BaLa2Cu2O6 (I4/mmm) was studied in r2SCAN+U, where its shear modulus equals 65 GPa and its Young's modulus equals 167 GPa.
Within HSE, LiSm$_{2}$OsO$_{6}$ (P2$_{1}$/c) (remark: without scattering by spins) is found to have a lattice thermal conductivity along a at 300 K by the Boltzmann equation in HSE06 of 3.08 W/(m K), a lattice thermal conductivity along b at 300 K by the Boltzmann equation in HSE06 of 3.03 W/(m K), a lattice thermal conductivity along c at 300 K by the Boltzmann equation in HSE06 of 3.18 W/(m K), a mean lattice thermal conductivity with one isotope of each element at 300 K by the Boltzmann equation in HSE06 of 3.17 W/(m K) and a lattice thermal conductivity in its best direction at 300 K by the Boltzmann equation in HSE06 of 3.35 W/(m K).
BiScO4 (P2/c) was studied in r²SCAN, where its calculated Kane energy of the transition across the least direct gap equals 0.45 eV.
BaIr$_{2}$B$_{2}$ (I4/mmm) was studied in r²SCAN, where its bulk modulus equals 109 GPa.
AgCuZnSiTe$_{4}$ (I$\bar{4}$) was studied in r²SCAN, where its bulk modulus equals 52 GPa.
Nd$_{3}$BiO$_{6}$ (R$\bar{3}$) was studied in r²SCAN, where its volume equals 17.3 Å³ per atom.
Within r²SCAN, the (001) facet of Nb$_{2}$Cr$_{2}$C$_{3}$ (Cmcm) is found to have a work function of 3.79 eV.
Within r²SCAN, Zr$_{4}$In$_{2}$N (I4$_{1}$/amd) is found to have a volume of 19.6 Å³ per atom.
Within r²SCAN, Ti$_{3}$GeO$_{8}$ (Cmmm) is found to have a calculated band gap of 1.94 eV.
Within r2SCANh, Ba3MgSb2O9 (P63/mmc) is found to have a calculated least direct gap of 4.82 eV, a calculated band gap with spin-orbit coupling of 4.82 eV, a density of 6.41 g/cm³ and an energy above competing phases of -66 meV/atom.
BaRhPb (C2/m) was studied in r2SCAN+rVV10, where its bulk modulus equals 40 GPa.
Within optB86b-vdW, Bi2Te3-type In$_{2}$Te$_{3}$ (R$\bar{3}$m) is found to have a density of 6.64 g/cm³, an energy above competing phases of 19 meV/atom and a states at Fermi level of 0.24 per eV per atom. Measurements on In2Te3 (F-43m) find a density of 5.75 g/cm³.
Within r²SCAN, Hf$_{6}$C (R$\bar{3}$) is found to have a volume of 20.1 Å³ per atom.
Within HSE06+D3, YWN3 (C2/c) is found to have a net magnetic moment of 0.00 μB per atom.
Within the Boltzmann equation for a metal (on r2SCAN's electron-phonon coupling, with PBEsol's spin-orbit correction), HfSiTe (P4/nmm) is found to have a mean free path of electrons at 300 K in r2SCAN, with any correction for spin-orbit coupling of 15.9 nm, a phonon-limited resistivity at 300 K in r2SCAN, with any correction for spin-orbit coupling of 18.71 μΩ cm, a resistivity at 300 K of a square wire 8 nm wide in r2SCAN, with any correction for spin-orbit coupling of 32.3 μΩ cm, a Drude lifetime of the electrons at 300 K in r2SCAN, with any correction for spin-orbit coupling of 21.7 fs, a ratio of the highest to the lowest resistivity by direction of 17.82 and a phonon-limited resistivity at 300 K along the best direction of 12.83 μΩ cm.
YGa$_{3}$ (P6$_{3}$/mmc) was studied in r²SCAN, where its shear modulus equals 46 GPa and its Young's modulus equals 116 GPa.
Within r2SCAN+U, from the elastic constants, NaCuO$_{2}$ (C2/m) is found to have a longitudinal sound speed of a polycrystal of 5.33 km/s, a shear sound speed of a polycrystal of 2.95 km/s and a Debye temperature from the elastic constants of 388 K.
Within r2SCAN+U, orthorhombic CaMoO$_{3}$ is found to have a volume of 12.0 Å³ per atom. As measured, CaMoO3 (Pnma) has a volume of 11.84 Å³/atom (diffraction).
Within Boltzmann equation in r2SCAN+U, Fe$_{2}$SiO$_{4}$ (Pnma) is found to have a share of the lattice thermal conductivity that is tunnelling between modes at 300 K by the Boltzmann equation in r2SCAN+U of 14.09 % and a mean width of the phonons, as a share of their frequency, at 300 K by the Boltzmann equation in r2SCAN+U of 3.17 %.
AgZn$_{3}$GaS$_{5}$ (P1) was studied in r2SCAN+rVV10, where its density equals 4.41 g/cm³, its energy above competing phases equals 13 meV/atom and its cohesive energy equals 3.48 eV/atom.
Within HSE06+D3, YMoO$_{3}$ (Pnma) is found to have a volume of 11.8 Å³ per atom.
Within r²SCAN, 2H delafossite AgCoO$_{2}$ is found to have a bulk modulus of 188 GPa.
Within r2SCAN, of the electrons alone, at long wavelengths, Pb$_{2}$SnO$_{4}$ (P4$_{2}$/mbc) is found to have a refractive index of 2.215 and a birefringence of 0.013. Measurements on it find a refractive index of 2.29 (lead-tin yellow type I, at 589 nm).
CaGa$_{2}$S$_{4}$ (P2$_{1}$/c) was studied in HSE, where its calculated least direct gap equals 3.54 eV, its density equals 3.18 g/cm³ and its energy above competing phases equals -35 meV/atom. Measurements on CaGa2S4 (orthorhombic, Fddd) find a band gap of 4.2 eV.
Within r2SCAN+U, inverse spinel NiFe$_{2}$O$_{4}$ (Imma) is found to have a free path beyond which half of the heat is carried at 300 K by the Boltzmann equation in r2SCAN+U of 175.7 nm and a share of the heat-carrying phonons' scattering that is by four-phonon collisions at 300 K by the Boltzmann equation in r2SCAN+U of 4.0 %.
Hg2CdTeSe2 (I-4m2) was studied in r2SCAN+rVV10, where its net magnetic moment equals 0.00 μB per atom.
Within r²SCAN, ErMn6Ge6 (P6/mmm) is found to have a volume of 14.5 Å³ per atom.
Within r²SCAN, MAX-phase Zr$_{2}$InN is found to have a phonon-limited resistivity at 300 K along the best direction in r2SCAN of 30.47 μΩ cm.
Ca$_{2}$P$_{2}$Se$_{6}$ (R$\bar{3}$) was studied in r2SCAN+rVV10, where its bulk modulus equals 24 GPa.
Within r2SCAN+rVV10, the (101) surface of CrO(PO4) (Pnma) is found to have an ionization potential of 7.28 eV.
chalcopyrite BeSnP$_{2}$ was studied in r2SCAN+rVV10, where its formation energy equals -0.30 eV per atom.
ordered Ga$_{0.75}$Al$_{0.25}$N (Pm) was studied in Boltzmann equation in r2SCAN, where its share of the lattice thermal conductivity that is tunnelling between modes at 300 K by the Boltzmann equation in r2SCAN equals 0.00 %, its ratio of the best direction's lattice thermal conductivity to the worst's at 300 K by the Boltzmann equation in r2SCAN equals 1.30, its lattice thermal conductivity in its worst direction at 300 K by the Boltzmann equation in r2SCAN equals 126.26 W/(m K), its mean width of the phonons, as a share of their frequency, at 300 K by the Boltzmann equation in r2SCAN equals 0.30 %, its mean lattice thermal conductivity at 300 K by the Boltzmann equation in r2SCAN equals 141.04 W/(m K) and its mean lattice thermal conductivity in r2SCAN at 300 K in grains of 20 nm equals 13.1 W/(m K).